monoclinic In₂GaP₂As in Cm, monoclinic, Cd replacing In (next to 1 As and 3 P), 1 in every 12 substituted by HSE => calculated largest gap near E_F 1.090 eV, calculated highest occupied to lowest unoccupied eigenvalue gap 0.000 eV
rhombohedral LiAg₂BiCl₆ in R3, rhombohedral by DD-r2SCANH => calculated largest gap near E_F 5.195 eV, calculated highest occupied to lowest unoccupied eigenvalue gap 5.195 eV
montroydite (HgO), Fe replacing Hg, 1 in every 16 substituted by HSE (remark: doubtful: the moment doesn't fit the electron count, so bands are partly filled on this k-mesh) => calculated largest gap near E_F 1.621 eV, calculated highest occupied to lowest unoccupied eigenvalue gap 0.000 eV, total spin magnetic moment of the cell 4.25 Bohr magnetons, maximum spin magnetic moment on a single atom 3.917 Bohr magnetons [measured: undoped HgO (montroydite, Pnma): band gap = 1.9 eV]
triclinic In₄Al₃AsSb₆ in P1, triclinic, neutral antisite As on the In sublattice (site 3 of 4), 28-atom supercell by r2SCAN+D4 => calculated largest gap near E_F 0.478 eV, calculated highest occupied to lowest unoccupied eigenvalue gap 0.478 eV
AgCu2AsS4 in I-42m, neutral H interstitial, 40-atom cell by HSE => calculated largest gap near E_F 1.090 eV, calculated highest occupied to lowest unoccupied eigenvalue gap 0.000 eV
hexagonal RbZnP in P6₃/mmc, hexagonal, As replacing P, 1 in every 18 substituted by HSE => calculated largest gap near E_F 1.454 eV, calculated highest occupied to lowest unoccupied eigenvalue gap 1.454 eV
CrAlF6 in P-31c, neutral F vacancy, 48-atom cell by HSE (remark: doubtful) => calculated largest gap near E_F 2.347 eV
Zn4SSe3 in Amm2 by B3LYP => calculated largest gap near E_F 2.761 eV, calculated highest occupied to lowest unoccupied eigenvalue gap 2.761 eV
glaserite-type K₁.₅Na₀.₅MoO₄ in P3̄m1, trigonal, S replacing O (3-fold site), 1 in every 24 substituted by BLYP => calculated largest gap near E_F 3.638 eV, calculated highest occupied to lowest unoccupied eigenvalue gap 3.638 eV
rock-salt CaO in Fm-3m, Sc substituting for Ca, 3.7% Sc by r²SCAN => calculated largest gap near E_F 4.116 eV, calculated highest occupied to lowest unoccupied eigenvalue gap 0.000 eV [measured: undoped CaO (Fm-3m): band gap = 7.0 eV]
tetragonal ordered Sn₀.₂₅Si₀.₂₅Ge₀.₅ in P4̄m2, tetragonal, neutral antisite Ge on the Si sublattice, 32-atom supercell by r2SCAN50 => calculated largest gap near E_F 2.403 eV, calculated highest occupied to lowest unoccupied eigenvalue gap 2.403 eV
GaSb, Ta replacing Ga, with 3.7% tantalum by PBE0 (remark: doubtful: the k-mesh, or the interpolation on it, may be too coarse) => calculated largest gap near E_F 1.403 eV, calculated highest occupied to lowest unoccupied eigenvalue gap 1.403 eV [measured: undoped GaSb (zincblende, F-43m): band gap = 0.67 eV (300 K)]
triclinic K₃ReC₄N₄O₂ in P1̄, triclinic, neutral O vacancy, 28-atom supercell by r2SCAN+rVV10 (remark: doubtful) => calculated largest gap near E_F 1.092 eV
LaAlTa2O8 in Cm by HSE => calculated largest gap near E_F 4.980 eV, calculated highest occupied to lowest unoccupied eigenvalue gap 4.980 eV
monoclinic MnN₄H₈Cl₂ in C2/m, monoclinic, neutral Cl vacancy, 45-atom supercell by HSE => calculated largest gap near E_F 2.859 eV, calculated highest occupied to lowest unoccupied eigenvalue gap 0.939 eV, total spin magnetic moment of the cell 14 Bohr magnetons, maximum spin magnetic moment on a single atom 4.509 Bohr magnetons
monoclinic InGaAlP₃ in P2₁, monoclinic, neutral Ga vacancy, 24-atom supercell by HSE => calculated largest gap near E_F 1.738 eV, calculated highest occupied to lowest unoccupied eigenvalue gap 0.000 eV
monoclinic ordered Sc₂Hf₀.₅Ti₀.₅O₅ in Cm, monoclinic by DD-r2SCANH => calculated largest gap near E_F 6.070 eV, calculated highest occupied to lowest unoccupied eigenvalue gap 6.070 eV
InAs, Cl replacing As, 1 in every 16 substituted by HSEsol => calculated largest gap near E_F 0.202 eV, calculated highest occupied to lowest unoccupied eigenvalue gap 0.000 eV [measured: undoped InAs (F-43m): band gap = 0.35 eV (bulk)]
Cd5HgSe6 in P31m, Au substituting for Cd (site 2 of 2), 1 in 15 by r²SCAN => calculated largest gap near E_F 0.482 eV, calculated highest occupied to lowest unoccupied eigenvalue gap 0.000 eV
LaScO3 in P-6m2, neutral Sc-on-La antisite, 45-atom cell by r²SCAN => calculated largest gap near E_F 1.982 eV, calculated highest occupied to lowest unoccupied eigenvalue gap 1.982 eV [measured: undoped LaScO3 (Pnma): band gap = 6.0 eV (onset of optical conductivity)]
triclinic AuSbS₂ in P1̄, triclinic, Hf replacing Sb, 1 in every 8 substituted by HSE => calculated largest gap near E_F 0.583 eV, calculated highest occupied to lowest unoccupied eigenvalue gap 0.000 eV
orthorhombic ordered Mg₂.₅Zn₀.₅N₂ in Pmmn, orthorhombic, As replacing N (6-fold site), 1 in every 16 substituted by HSE => calculated largest gap near E_F 1.528 eV, calculated highest occupied to lowest unoccupied eigenvalue gap 1.528 eV
monoclinic ordered InP₀.₆Sb₀.₄ in C2, monoclinic, neutral antisite P on the Sb sublattice, 40-atom supercell by DD-RSH-CAM => calculated largest gap near E_F 0.651 eV, calculated highest occupied to lowest unoccupied eigenvalue gap 0.651 eV
tetragonal Y₂VPO₈ in I4̄m2, tetragonal by HSE => calculated largest gap near E_F 4.799 eV, calculated highest occupied to lowest unoccupied eigenvalue gap 4.799 eV
triclinic CsHSe in P1̄, triclinic, neutral H self-interstitial, 36-atom supercell by r2SCAN0 (remark: doubtful) => calculated largest gap near E_F 2.813 eV
PbFAt, Ge replacing Pb in a sheet, 1 in every 8 substituted by HSE => calculated largest gap near E_F 2.232 eV, calculated highest occupied to lowest unoccupied eigenvalue gap 2.232 eV
Mo4SSe2Te5 in Cm, Br substituting for Se (site 2 of 2), 1 in 4 by HSE => calculated largest gap near E_F 0.803 eV, calculated highest occupied to lowest unoccupied eigenvalue gap 0.000 eV
tetragonal PbTiO₃ by DSH => calculated largest gap near E_F 3.986 eV, calculated highest occupied to lowest unoccupied eigenvalue gap 3.986 eV
tetragonal B₃As₂Sb in I4̄m2, tetragonal, Ge replacing As, 1 in every 10 substituted by HSE => calculated largest gap near E_F 1.315 eV, calculated highest occupied to lowest unoccupied eigenvalue gap 0.000 eV
rhombohedral CaLaPTe in R3m, rhombohedral, neutral La vacancy, 28-atom supercell by r²SCAN (remark: doubtful: the moment doesn't fit the electron count, so bands are partly filled on this k-mesh) => calculated largest gap near E_F 0.908 eV, calculated highest occupied to lowest unoccupied eigenvalue gap 0.000 eV
monoclinic Sc₂O₃, Pd replacing Sc (site 3 of 3), 1 in every 12 substituted by GGA-PBEsol (remark: doubtful) => calculated largest gap near E_F 0.955 eV [measured: undoped Sc2O3 (Ia-3): optical gap = 5.65 eV (polycrystal, Tauc analysis of the UV absorption edge)]
Zr₃S₅Te, Br replacing S (site 1 of 2) in a sheet, 1 in every 20 substituted by optB88-vdW => calculated largest gap near E_F 0.903 eV, calculated highest occupied to lowest unoccupied eigenvalue gap 0.000 eV